Computed values

According to mBJ, LaBiGa2O6 (P4/mmm) (remark: doubtful) has an effective mass of electrons of 0.80 m_0.
According to GFN1-xTB (tight binding), Sn₂GeSi (C2/m, No. 12) (+4.5% isotropic strain within the (100) plane) has an elastic strain energy of 39.88 meV atom⁻¹ and a mean in-plane normal stress in the tension-positive convention of 4.995 GPa.
At the r2SCAN0 level, Pb₂HfTiO₆ (Pmm2, No. 25) shows a computed min. direct gap of 4.736 eV.
According to DFT (PBE), Ti₂SeS (Imm2, No. 44) ((100) in-plane biaxial strain of +1.5%, no out-of-plane cell relaxation) has a Fermi velocity averaged over the Fermi surface of 2.120 10⁵ m/s, an elastic strain energy of 6.835 meV atom⁻¹ and a mean in-plane normal stress in the tension-positive convention of 4.528 GPa.
In the lab, Cu (fcc, Fm-3m) shows a shear modulus of 48.3 GPa and a Young's modulus of 124 GPa. At the DFT (PBE) level, 4H-copper (P6₃/mmc, No. 194) shows a N(E) within ~0.2 eV of E_F of 0.318 states/eV per atom, a Voigt–Reuss–Hill shear modulus of 47.91 GPa, a Young's modulus (Voigt–Reuss–Hill average) of 129.2 GPa, an elastic constant C11 of 216.6 GPa, an elastic constant C12 of 129.0 GPa and an elastic constant C13 of 86.47 GPa.
Measurements on unstrained BP (F-43m) find a volume of 11.68 Å³/atom (diffraction). At the PBE+D3(BJ) level, cubic boron phosphide (-1% [111] uniaxial strain) shows a V/N of 11.3 A^3/atom.
At the revPBE level, a two-dimensional crystal of tin selenide (SnSe) (in-plane ε_xx = ε_yy = +2%) shows an ionisation energy of 4.68 eV.
According to AM05, ZrMoCS (P-6m2) (+0.5% biaxial strain in the (0001) plane) has a N(E) within ~0.4 eV of E_F of 0.520 states/eV per atom.
According to DFT (PBE), corundum-type vanadium sesquioxide (-1% [11̄00] uniaxial strain) has a net magnetization of 0.00 μ_B/atom.
Experimentally, unstrained SrTiO3 (cubic perovskite, Pm-3m) has a highest zone-centre phonon of 546.1 cm⁻¹ (single crystal, 300 K, FTIR reflectivity). At the RPBE level, cubic perovskite strontium titanate (+2.4% isotropic strain within the (110) plane) (remark: without LO-TO splitting) shows a highest Γ-point phonon frequency of 496 1/cm.
As measured, unstrained HfO2 (phase not stated) has an electronic permittivity of 4 (refractive index squared) and a refractive index of 2.08 (at 480 nm). At the DFT (PBEsol) level, tetragonal hafnium oxide (under uniaxial strain of +1.6% in the [100] direction, other dimensions fixed) shows a lowest ω_opt(Γ) (< 0 if imaginary) of -44.26 1/cm, an average high-frequency dielectric constant of 5.179 and a zero-frequency electronic refractive index (directional average) of 2.276.
According to DFT-LDA, ZrWC₂ (Pmm2, No. 25) (-1% [001] uniaxial strain) has a computed band gap of 0.00 eV.
According to DFT (PBE), lead iron tantalate (Pb₂FeTaO₆) (P4/mmm, No. 123) ((100) in-plane biaxial strain of +2%, no out-of-plane cell relaxation) has a mean NN distance of 2.147 Å, a minimum first-shell distance around O of 1.994 Å and a longest O–neighbour distance in the first coordination sphere of 2.192 Å.
At the PET-OMat-S (machine-learned potential) level, SnSi5C6 (P3m1) (remark: without LO-TO splitting) shows a highest Γ-point phonon frequency of 906 1/cm.
At the DFT (PBE) level, ScGaN₂ (R3̄m, No. 166) (under uniaxial strain of +1.5% in the [0001] direction, other dimensions fixed) shows a mean NN distance of 2.199 Å, a minimum first-shell distance around N of 2.186 Å and a longest N–neighbour distance in the first coordination sphere of 2.237 Å.
Experiment gives VN (Fm-3m) a volume of 8.77 Å³/atom (diffraction). According to CHGNet 0.3.0 (machine-learned potential), vanadium nitride (VN) (Fm3̄m, No. 225) has a V/N of 8.8 A^3/atom.
At the DFT (PBE) level, scandium nitride (ScN) (Fm3̄m, No. 225) (in the InN lattice) shows a Voigt–Reuss–Hill shear modulus of 103.9 GPa, a Young's modulus (Voigt–Reuss–Hill average) of 239.6 GPa, an elastic constant C11 of 197.0 GPa, an elastic constant C12 of 74.12 GPa and an elastic constant C44 of 147.7 GPa.
At the DFT (PBE) level, Ta8C5 (R-3m) (+1.5% uniaxial strain along [0001]) shows a N(E) within ~0.4 eV of E_F of 0.432 states/eV per atom, an elastic strain energy of 2.807 meV atom⁻¹ and a uniaxial stress (tension positive) of 4.774 GPa.
At the DFT (PBEsol) level, In2GaAlO6 (Cm) (-2% biaxial strain in the (001) plane) shows a V/N of 11.3 A^3/atom.
According to DFT-LDA, W₂S₃Se (P3m1, No. 156) has an enthalpy of formation of -0.93 eV/atom.
At the GLLB-SC level, GeBi₃SbTe₇ (P3m1, No. 156) shows a computed band gap of 0.72 eV.
Measurements on CaCl2 (Pnnm) find a band gap of 10.5 eV (single crystal, XPS and quantum yield). According to r2SCAN meta-GGA, hydrophilite (calcium chloride) has a computed min. direct gap of 6.049 eV.
According to DFT (PBE), SbPbPO₆ (P312, No. 149) has a lowest ω_opt(Γ) (< 0 if imaginary) of 76.55 1/cm.
According to DFT (PBE), vacancy-ordered double perovskite Rb₂SeBr₆ has a Voigt–Reuss–Hill shear modulus of 4.97 GPa, a Young's modulus (Voigt–Reuss–Hill average) of 12.68 GPa, an elastic constant C11 of 14.62 GPa, an elastic constant C12 of 6.89 GPa and an elastic constant C44 of 5.88 GPa.